DFT results

Q: What does r²SCAN+rVV10 give for Ca substituting for Sc in YScGaN3 [P3m1] (1 in 4)?
A: The calculated widest gap near the Fermi level is 1.288 eV and the calculated gap between filled and empty levels is 0.000 eV.

Task: estimate the PBE0@PBE result for a tantalum atom occupying a hafnium lattice site (Ta_Hf) (site 2 of 2) in GeHf2O8Si [C2] (1 out of 4).
Answer: calculated widest gap near the Fermi level 3.844 eV, calculated gap between filled and empty levels 3.068 eV, net spin moment of the cell 1 μB and largest spin moment on one atom 0.721 μB

Task: estimate the r²SCAN+rVV10 result for S4SnZr [P3m1].
Answer: calculated widest gap near the Fermi level 1.323 eV and calculated gap between filled and empty levels 1.323 eV

Task: estimate the mBJ result for a neutral vacancy on the iodine sublattice (V_I) (site 1 of 3) in sodium tetraiodoaluminate (NaAlI4) [Pnma] (24 atoms/cell).
Answer: calculated widest gap near the Fermi level 2.790 eV and calculated gap between filled and empty levels 2.790 eV

Task: estimate the PBE0 result for CdMgO6Zn4 [P3m1].
Answer: calculated widest gap near the Fermi level 2.466 eV and calculated gap between filled and empty levels 2.466 eV

Task: estimate the r2SCAN meta-GGA result for a neutral S vacancy (site 2 of 2) in Cd5S2SeTe2 [Cm] (30-atom cell).
Answer: calculated widest gap near the Fermi level 0.625 eV and calculated gap between filled and empty levels 0.625 eV

Q: What does HSE06 hybrid DFT give for neutral hydrogen in an interstitial position (H_i) in rock-salt barium telluride (32 atoms/cell)?
A: The calculated widest gap near the Fermi level is 1.031 eV, the calculated gap between filled and empty levels is 0.879 eV, the net spin moment of the cell is 1 μB and the largest spin moment on one atom is 0.186 μB.

Q: What does PBE+D3(BJ) give for a boron atom occupying a silicon lattice site (B_Si) in GeO6Si2 [C2] (doped with 12.5% boron)?
A: The calculated widest gap near the Fermi level is 4.416 eV and the calculated gap between filled and empty levels is 0.140 eV.

Q: What does HSE06@PBE give for Li3NbS2Te2 [Cmm2]?
A: The calculated widest gap near the Fermi level is 2.104 eV and the calculated gap between filled and empty levels is 2.104 eV.

Task: estimate the PBE0 result for a neutral indium-on-yttrium antisite (In_Y) in InN6Sc3Y2 [C2/m] (24 atoms/cell).
Answer: calculated widest gap near the Fermi level 2.748 eV and calculated gap between filled and empty levels 2.748 eV

Task: estimate the r²SCAN+D3(BJ) result for a neutral vacancy on the phosphorus sublattice (V_P) (next to 3 Al and 1 Ga) in AlGaInP3 [P3m1] (36 atoms/cell).
Answer: calculated widest gap near the Fermi level 0.642 eV and calculated gap between filled and empty levels 0.000 eV

Task: estimate the HSE03 result for Ti3MnO8 [P63mc].
Answer: calculated widest gap near the Fermi level 3.145 eV, calculated gap between filled and empty levels 3.145 eV and largest spin moment on one atom 3.075 μB

Task: estimate the PBE0@PBE result for a sodium atom occupying a potassium lattice site (Na_K) in elpasolite F6GaKRb2 [Fm-3m] (1 out of 4).
Answer: calculated widest gap near the Fermi level 8.800 eV and calculated gap between filled and empty levels 8.800 eV

Q: What does PBE+D3 give for a gallium atom occupying a magnesium lattice site (Ga_Mg) in CdMgSTe [P3m1] (biaxially strained by +1% in the ordered crystal's own (0001) plane, 1 out of 9)?
A: The calculated widest gap near the Fermi level is 0.578 eV and the calculated gap between filled and empty levels is 0.000 eV.

Task: estimate the r2SCAN meta-GGA result for a fluorine atom occupying an oxygen lattice site (F_O) in anatase-type zirconia [I4_1/amd] (doped with 12.5% fluorine).
Answer: calculated widest gap near the Fermi level 4.476 eV and calculated gap between filled and empty levels 0.000 eV
Measurements on undoped ZrO2 (phase not stated) find a band gap of 5.8 eV (indirect).

Q: What does r²SCAN0 give for Ga4Al4P5As3 [Cm]?
A: The calculated widest gap near the Fermi level is 2.804 eV and the calculated gap between filled and empty levels is 2.804 eV.

Task: estimate the HSE06@PBE result for Cd2O4Zr [Fd-3m].
Answer: calculated widest gap near the Fermi level 3.570 eV and calculated gap between filled and empty levels 3.570 eV

Task: estimate the DFT-LDA result for a neutral vacancy on the gallium sublattice (V_Ga) (site 2 of 2) in ordered Ga0.75Al0.25As [P-4m2] ((001)-oriented, in-plane biaxial strain of +1%, supercell size 32 atoms).
Answer: calculated widest gap near the Fermi level 0.585 eV and calculated gap between filled and empty levels 0.000 eV
Experiment gives Ga0.75Al0.25As (alloy, F-43m) a band gap of 1.81 eV (film, 300 K, direct, reflectivity).

Task: estimate the HSE06@PBE result for ordered In0.5Al0.5N [Pmn2_1].
Answer: calculated widest gap near the Fermi level 2.006 eV and calculated gap between filled and empty levels 2.006 eV
When In0.5Al0.5N (alloy, wurtzite, P63mc) is measured, the optical gap is 2.56 eV (film, sputtered on sapphire, degenerate n-type 10^20-10^21 cm-3, Burstein-Moss shifted).

Q: What does PBE+D3 give for a germanium atom occupying an arsenic lattice site (Ge_As) in AsF6Sb [Pm] (1 out of 4)?
A: The calculated widest gap near the Fermi level is 2.837 eV and the calculated gap between filled and empty levels is 0.322 eV.

Task: estimate the mBJ result for CsO2Y [P6_3/mmc].
Answer: calculated widest gap near the Fermi level 3.779 eV and calculated gap between filled and empty levels 3.779 eV

Task: estimate the HSEsol result for potassium hexachloropalladate(IV) (K2PdCl6) [Fm-3m].
Answer: calculated widest gap near the Fermi level 2.250 eV and calculated gap between filled and empty levels 2.250 eV

Task: estimate the GGA-PBEsol result for GeSi2N4 [Pm].
Answer: calculated widest gap near the Fermi level 3.650 eV and calculated gap between filled and empty levels 3.650 eV

Q: What does HSE06 hybrid DFT give for pyrite iron disulfide [Pa-3]?
A: The calculated widest gap near the Fermi level is 2.048 eV and the calculated gap between filled and empty levels is 2.048 eV.

Q: What does LAK give for HfO8Si2Sn [I-4m2]?
A: The calculated widest gap near the Fermi level is 3.873 eV and the calculated gap between filled and empty levels is 3.873 eV.

Task: estimate the GGA-PBE result for Ga4NPAs2 [I-4].
Answer: calculated widest gap near the Fermi level 0.507 eV and calculated gap between filled and empty levels 0.507 eV

Task: estimate the GGA-PBEsol result for a tin atom occupying a gallium lattice site (Sn_Ga) in Ga2S2Te [I4_1md] (1 out of 12).
Answer: calculated widest gap near the Fermi level 0.736 eV and calculated gap between filled and empty levels 0.000 eV

Q: What does HSE06@PBE give for an indium atom occupying a lutetium lattice site (In_Lu) in CdLu2S4 [I4_1/amd] (1 out of 8)?
A: The calculated widest gap near the Fermi level is 2.303 eV and the calculated gap between filled and empty levels is 2.303 eV.
Experimentally, undoped CdLu2S4 (Fd-3m) has a band gap of 2.5 eV (powder, 300 K, optical).

Q: What does GGA-PBE give for AsLiSe2 [C2/m]?
A: The calculated widest gap near the Fermi level is 0.477 eV and the calculated gap between filled and empty levels is 0.477 eV.
In experiments on AsLiSe2 (Cc), the band gap is 1.11 eV (powder).

Q: What does optB88-vdW give for ordered Si0.5Ge0.5 [R3m]?
A: The calculated widest gap near the Fermi level is 0.474 eV and the calculated gap between filled and empty levels is 0.474 eV.
When Si0.5Ge0.5 (alloy, amorphous) is measured, the optical gap is 1.45 eV (film, hydrogenated a-Si,Ge:H, about 50 at.% Ge, glow discharge, Tauc plot).

Task: estimate the HSEsol result for a selenium atom occupying an arsenic lattice site (Se_As) in boron subarsenide (B6As) [R-3m] (1 out of 4).
Answer: calculated widest gap near the Fermi level 2.359 eV and calculated gap between filled and empty levels 0.000 eV
As measured, undoped B6As (R-3m) has a band gap of 3.47 eV.

Task: estimate the optB88-vdW result for a neutral native selenium interstitial (Se_i) in ordered GaSe0.75S0.25 [Imm2] (32 atoms/cell) (remark: doubtful: the cells may differ in a second way, such as a distortion that only some of them made, so their differences needn't come from the stated change).
Answer: calculated widest gap near the Fermi level 0.811 eV and calculated gap between filled and empty levels 0.811 eV